1. Li₂CuAsS₄ (I-42m): PBEsol lowest optical phonon frequency at Γ (imaginary shown as negative) 91.68 cm⁻¹
2. Ge3S2Se (Cmcm): optB88-vdW (remark: doubtful: it includes the strain energy of another functional's geometry) formation energy per atom -0.35 eV/atom
3. Ni₃Ga₂Al intermetallic (P4/mmm): r²SCAN+rVV10 atomic volume 11.7 Å³ per atom
4. strontium magnesium sulfide SrMg₂S₃ (P-3m1): optB88-vdW hole effective mass (harmonic mean over directions) 0.494 m_0
5. Ba₂Au₂Sn intermetallic (Immm), (100) plane strained biaxially by +3%: HSE06 (remark: without LO-TO splitting) maximum zone-center phonon frequency (no LO-TO splitting) 95 cm⁻¹
6. VNb₂ intermetallic (P-3m1): PET-OMat-S (machine-learned potential) lowest optical phonon frequency at Γ (imaginary shown as negative) 139.3 cm⁻¹
7. VGeBi (I4mm): SCAN formation energy per atom 0.20 eV/atom
8. Sc3Ru2Cd (P4/mmm): PET-OMAD-S (machine-learned potential) c44 49.47 GPa, ν (Hill average) 0.295, longitudinal sound velocity vl (polycrystalline) 4.955 km s⁻¹, polycrystalline shear wave velocity 2.670 km s⁻¹, elastic-constant Debye temperature TD 341.3 K
9. lithium tantalum niobium oxide Li₃Ta₂NbO₉ (Cmmm): PBEsol (remark: without LO-TO splitting) maximum zone-center phonon frequency (no LO-TO splitting) 954 cm⁻¹
10. yttrium platinum zinc silicide Y₃PtZn₃Si₂ (P-62m): PBEsol resistivity ρ at 300 K 42.9 μΩ cm
11. TiNbVW intermetallic (F-43m): LDA calculated energy gap 0.00 eV
12. CaMgPH (R-3m), +1% biaxial strain in the (11-20) plane: HSE06 lowest optical phonon frequency at Γ (imaginary shown as negative) 119.5 cm⁻¹
13. SrScAu₂Ga₂ intermetallic (P-3m1): MACE-MPA-0 (machine-learned potential) bulk modulus 61 GPa
14. Sc₄IrAu intermetallic (P4/mmm), lattice fixed to that of Ti₄IrAu: WC net spin moment 0.49 μB/atom
15. iridium zinc germanide IrZn₂Ge (P6₃/mmc): r²SCAN atomic volume 15.4 Å³ per atom
16. potassium magnesium copper selenide KMgCuSe₂ (P2/c), at a pressure of 4 GPa: r²SCAN a-axis length 7.467 Å, lattice parameter b 5.561 Å, c 6.016 Å, density ρ 4.139 g/cm3, average nearest-neighbor distance ⟨dNN⟩ 2.510 Å, shortest Mg nearest-neighbour distance 2.557 Å
17. actinium copper fluoride AcCuF₆ (C2/m), at a pressure of 10 GPa: SevenNet-0 (machine-learned potential) atomic volume 11.9 Å³ per atom
18. ordered Sc₀.₄In₀.₂Al₀.₄N (I4mm): HSEsol atomic volume 10.3 Å³ per atom
19. LaRh₂Si₂C (I4/mmm): PBEsol density of states within about 0.2 eV of the Fermi energy 0.455 states/eV per atom, Hill-averaged shear modulus GH 65.90 GPa, Young's modulus (Voigt–Reuss–Hill average) 175.4 GPa, c11 233.5 GPa, c12 139.3 GPa, c13 129.1 GPa
20. In2AlN3 (I-4m2), +1.5% biaxial strain in the (001) plane, other dimensions held: M06-HF calculated energy gap 7.62 eV
21. lead silver selenide PbAg₂Se₂ (P-3m1): vdW-DF2 c33 63.38 GPa, c44 12.17 GPa, ν (Hill average) 0.360, longitudinal sound velocity vl (polycrystalline) 2.915 km s⁻¹, polycrystalline shear wave velocity 1.362 km s⁻¹, elastic-constant Debye temperature TD 150.1 K
22. MoRu₇ intermetallic (Fmm2): r²SCAN resistivity ρ at 300 K 12.2 μΩ cm
23. Sc2InAlN4 (P3m1): HSE06 calculated direct gap Eg,dir 2.771 eV
24. MoN2 (P-6m2), -1% biaxial strain in the (0001) plane: r²SCAN (remark: without LO-TO splitting) maximum zone-center phonon frequency (no LO-TO splitting) 1097 cm⁻¹
25. SnGe9 (Imm2): PBEsol polycrystalline shear wave velocity 2.827 km s⁻¹, elastic-constant Debye temperature TD 323.3 K
26. TiCo₇ intermetallic (Fm-3m), lattice fixed to that of TiRh₇: r²SCAN (remark: doubtful) average nearest-neighbor distance ⟨dNN⟩ 2.693 Å, average of the 12 shortest interatomic distances from the Co site 2.693 Å
27. ordered Sr₀.₅Ca₀.₅SnO₃ (Pmc2₁), lattice fixed to that of SrCaPb₂O₆: PBEsol calculated energy gap 1.48 eV
28. RbLiZnSe2 (I-4m2): AFQMC cohesive energy 3.079 eV/atom
29. potassium sodium gallium iodide K₂NaGaI₄ (P2/m): PBEsol bulk modulus 15 GPa
30. tetragonal palladium monoxide, under uniaxial strain of +2% in the [001] direction: OFR2 E(ε) − E(0) 2.858 meV/atom, uniaxial stress (tension positive) 3.479 GPa
31. BaLaZnNbO₆ (P1): HSE06 bulk modulus 142 GPa
32. MoPt₂ intermetallic (Immm), (100) plane strained biaxially by -0.8%: r²SCAN a-axis length 2.778 Å, lattice parameter b 3.924 Å, c 8.239 Å, density ρ 17.98 g/cm3, average nearest-neighbor distance ⟨dNN⟩ 2.717 Å, shortest Mo nearest-neighbour distance 2.756 Å [measured: MoPt2 (Immm): a = 2.765, b = 3.938, c = 8.296 Å (diffraction, on the paper's own axes)]